When orthorhombic Sr2HfTiO6 (No. 25) (biaxial ε_∥ = -3%, (100) plane) is calculated with PBEsol, the atomic volume is 12.3 Å^3/atom.
When an atomically thin sheet of Sb2Se2Te (uniaxially strained in-plane by +0.75%, normal to a shortest lattice vector) is calculated with r2SCAN+D4, the ionisation energy is 5.66 eV.
When hexagonal Pd6Ge2Si (No. 174) is calculated with RPBE, the mean density of states in a window of roughly ±0.2 eV centred on E_F is 0.214 states/eV per atom.
When orthorhombic CoNiGeSi (No. 26) (uniaxial strain ε = -1.5% along [100]) is calculated with PBEsol, the mean density of states in a window of roughly ±0.2 eV centred on E_F is 0.345 states/eV per atom, the energy relative to the unstrained structure is 0.557 meV atom⁻¹ and the uniaxial stress σ (positive in tension) is -0.798 GPa.
We ran PBE on KOs2S6 (Fd-3m) and found that its atomic volume is 24.1 Å^3/atom.
When cubic Ni2GeO4 (nickel orthogermanate) (No. 227) (ferromagnetic (001) sheets with alternating magnetization) is calculated with PBE0, the calculated bandgap energy is 4.38 eV.
In the lab, unstrained RuO2 (P42/mnm) shows a volume of 10.46 Å³/atom (diffraction). When RuO2 (P42/mnm) (+1.2% biaxial strain in the (001) plane) is calculated with GFN1-xTB (tight binding), the atomic volume is 10.7 Å^3/atom.
We ran SevenNet-0 (machine-learned potential) on tetragonal Li2CrSe2 (No. 115) and found that its lowest optical phonon frequency at Γ (imaginary shown as negative) is 87.46 cm-1.